Calculations on Zn2O2H2 (Pmn2_1, no. 31) with DFT-r2SCAN yield a net magnetic moment μ of 0.00 μB per atom.
Calculations on Sc21KTe32 (P2/m, no. 10) with r2SCAN+rVV10 yield a formation enthalpy of -1.39 eV atom⁻¹.
Calculations on MgSnO4H2(100) (C2/m, no. 12) with r2SCAN+rVV10 yield a valence band maximum below the vacuum level of 6.08 eV.
With r2SCAN+rVV10, we obtain for Hf3BaSb4 (Fmmm, no. 69) a formation enthalpy of -0.77 eV atom⁻¹.
With DFT-r2SCAN, we obtain for OsTi2O6 (P-42_1m, no. 113) a maximum local magnetic moment of 0.74 μ_B, a magnetisation μ0M of 0.00 T and an energy advantage of parallel spin alignment over the best alternative arrangement of -130 meV per magnetic atom.
Calculations on NiGeAs(100) (Pmn2_1, no. 31) (without spin polarization) with DFT-r2SCAN yield a surface energy per unit area of 1.09 J/m².
Calculations on InHfB (P-3m1, no. 164) with DFT-r2SCAN yield a formation enthalpy of -0.59 eV atom⁻¹.
With DFT-r2SCAN, we obtain for Sc3CO2 (P-3m1, no. 164) a density of 4.23 g/cm³, a formation energy ΔEcp relative to the most competing phases of 77 meV/atom, a cohesive energy Ec of 6.71 eV atom⁻¹ and a density of states at the Fermi energy of 0.25 per eV per atom.
With DFT-r2SCAN, we obtain for Zn17Zr3(211) (Im-3, no. 204) a work function Φ of 4.07 eV.
With DFT-PBEsol, we obtain for Hf5Ge2B8 (P-6m2, no. 187) an atomic volume of 11.6 Å^3/atom.
Calculations on AcLi6Sb3 (R-3m, no. 166) with DFT-r2SCAN yield a density of 4.82 g/cm³, a formation energy ΔEcp relative to the most competing phases of 5 meV/atom and a cohesive energy Ec of 2.97 eV atom⁻¹.
With DFT-r2SCAN, we obtain for NiCaGe3(100) (Pm-3n, no. 223) (without spin polarization) a surface energy per unit area of 0.64 J/m².
Calculations on BHS (R3m) with r2SCAN+rVV10 yield a density of 1.90 g/cm³, a formation energy ΔEcp relative to the most competing phases of 34 meV/atom and a cohesive energy Ec of 4.29 eV atom⁻¹.
Calculations on Nb2SrSe4 (P2_12_12_1, no. 19) with r2SCAN+rVV10 yield an atomic volume of 23.8 Å^3/atom.
Calculations on the (0001) surface of Al2W3N6 (P63/mcm) with DFT-r2SCAN yield a work function Φ of 3.43 eV.
With DFT-r2SCAN, we obtain for Zn16Ca7GeSb16(001) (C2/m, no. 12) a valence band maximum below the vacuum level of 4.57 eV.
Calculations on anatase hafnium(IV) oxide with DFT-r2SCAN yield an atomic volume of 14.0 Å^3/atom. In experiments on HfO2 (P21/c), the volume is 11.53 Å³/atom (diffraction).
With DFT-r2SCAN, we obtain for TiCs3S3 (Cmce, no. 64) an atomic volume of 35.4 Å^3/atom.
Calculations on the (110) surface of Hf2IrN2 (I4/mmm) with DFT-r2SCAN yield a work function Φ of 3.46 eV.
With r2SCAN+rVV10, we obtain for LaCs2Sb4O12F (R-3, no. 148) a formation enthalpy of -2.09 eV atom⁻¹.
Calculations on CoNi7OSe15 (P1, no. 1) with DFT-r2SCAN yield an atomic volume of 18.0 Å^3/atom.
With r2SCAN+rVV10, with faces that a learned potential relaxed and DFT didn't, we obtain for CuNa3Te2 (I4_132, no. 214) an energy of formation of a 5 nm nanocrystal based on surface slabs optimised with an ML potential instead of DFT of -0.687 eV atom⁻¹.
Calculations on BiBa4LiTe3 (Pnma, no. 62) with r2SCAN+rVV10 yield a net magnetic moment μ of 0.00 μB per atom.
Calculations on Ni2NbTa3 (Fd-3m, no. 227) with DFT-r2SCAN yield an atomic volume of 15.6 Å^3/atom.
With an estimate of Ce³⁺'s light (r2SCAN+U ΔSCF and a learned potential's force constants, scaled to measurement), we obtain for Ta4Ca3O12F2 (R-3m, no. 166) a predicted energy of the 5d–4f luminescence of Ce³⁺ of 3.38 eV.
With DFT-r2SCAN, we obtain for Th8GeSi7 (Cm, no. 8) a density of 8.98 g/cm³, a formation energy ΔEcp relative to the most competing phases of 17 meV/atom, a cohesive energy Ec of 5.98 eV atom⁻¹ and a density of states at the Fermi energy of 0.52 per eV per atom.
With DFT-r2SCAN, we obtain for L12 LaPd3 (Pm-3m) a shear modulus of elasticity of 46.9 GPa and a Young's modulus E of 124 GPa.
With r2SCAN+U, we obtain for Mn3Mg10O16 (Pmmm, no. 47) (remark: the magnetic order is undecided) a maximum local magnetic moment of 2.68 μ_B, a magnetisation μ0M of 0.12 T and an energy advantage of parallel spin alignment over the best alternative arrangement of -1 meV per magnetic atom.
With DFT-HSE06, we obtain for GaFeCdCaO5 (P2_12_12_1, no. 19) a theoretical lowest direct bandgap of 3.39 eV.
With an estimate of Ce³⁺'s light (PBEsol ΔSCF and a learned potential's force constants, scaled to measurement), we obtain for Ba4SrH4(CN2)3 (C2/m, no. 12) a predicted energy of the 5d–4f luminescence of Ce³⁺ of 2.77 eV.
With DFT-r2SCAN, we obtain for MgNi2Ge (Pnma) a density of 6.42 g/cm³, a formation energy ΔEcp relative to the most competing phases of 94 meV/atom, a cohesive energy Ec of 3.98 eV atom⁻¹ and a density of states at the Fermi energy of 0.44 per eV per atom.
With DFT-r2SCAN, we obtain for half-Heusler NiMnSb(331) a surface energy per unit area of 1.36 J/m².